crystal; symmetry; system; measured; method; remark; formation enthalpy [eV/atom]
Ni4Mg13Ca3Ba4; P4/m; -; -; PBE; -; 0.0
Cu6YLu; R-3m; -; -; PBEsol; -; -0.1
ReFe2; P6_3/mmc; -; -; PBE; -; 0.0
Sn3HfO8; Immm; -; -; PBEsol; doubtful: it includes the strain energy of another functional's geometry; -2.1
HgZnS2; P3m1; -; -; LDA; -; -0.5
Sn2SSe2Te; P-3m1; -; -; MACE-MPA-0 (machine-learned potential); doubtful: it includes the strain energy of another functional's geometry; -0.1
AlInO3; R3c; -; -; PBEsol; doubtful: it includes the strain energy of another functional's geometry; -2.3
MgAs2TiS6; R3; -; -; PBEsol; -; -0.7
ZnSe; P63/mmc; -; ZnSe (F-43m): formation enthalpy = -163 kJ/mol; PBE+D3(BJ); -; -0.4
PdNi3Si2; P-3m1; -; -; PBE; -; -0.5
Ru4GeSi; P-6; -; -; PBEsol; doubtful: it includes the strain energy of another functional's geometry; -0.1
HgCd4Te5; Imm2; -; -; r²SCAN; -; -0.5
Nb2ZrN3; P-3m1; -; -; PBEsol; doubtful: it includes the strain energy of another functional's geometry; -1.6
FeCo; P2_1/m; -; -; PBEsol; -; 0.0
Ti3IrSi4; Pm; -; -; r2SCAN+rVV10; doubtful: it includes the strain energy of another functional's geometry; -0.7
Hf2Rh; I4/mcm; -; Hf2Rh (Fd-3m): formation enthalpy = -201 kJ/mol (give or take 0.016); optB88-vdW; -; -0.6
monoclinic germanium phosphide; -; -; formation enthalpy = -21 kJ/mol (298.15 K); LDA; doubtful: it includes the strain energy of another functional's geometry; 0.0
HgCd2SSe2; I-4m2; -; -; PBE; -; -0.5
PdCo3; P-3m1; -; -; PBEsol; -; 0.1
zinc-blende boron phosphide; -; -; formation enthalpy = -115.5 kJ/mol (cubic, 298 K); PET-MAD-S 1.6 (machine-learned potential); -; -0.5
Si2SeCTe5; P3m1; -; -; SevenNet-0 (machine-learned potential); doubtful: it includes the strain energy of another functional's geometry; 0.6
1T-zirconium diselenide; P-3m1; -; -; LDA; doubtful: it includes the strain energy of another functional's geometry; -1.3
W6Ta; Fmmm; -; -; PBEsol; -; 0.0
PtMnTe2; P-3m1; -; -; SevenNet-l3i5 (machine-learned potential); -; -0.2
BaZrO2I2; P4mm; -; -; SevenNet-0+D3(BJ) (machine-learned potential); -; -2.5
ZnHfO3; R3c; -; -; PBEsol; -; -2.8
TiSeTe; -; sheet; -; PW91; -; -0.8
R-niobium pentoxide; -; -; Nb2O5 (phase not stated): formation enthalpy = -463.2 kcal/mol, or -2.869 eV/atom (298 K); PBEsol; doubtful; -2.7
Al6CuNi4Pt; Pm; -; -; PBEsol; -; -0.7
TiZrSiGe; Pm; -; -; SCAN; doubtful: it includes the strain energy of another functional's geometry; -0.8
CuS (copper(II) sulfide); Fm-3m; -; CuS (covellite, P63/mmc): formation enthalpy = -53.1 kJ/mol (298.15 K); PBE; -; -0.1
HgCd2STe2; P3m1; -; -; r²SCAN; -; -0.5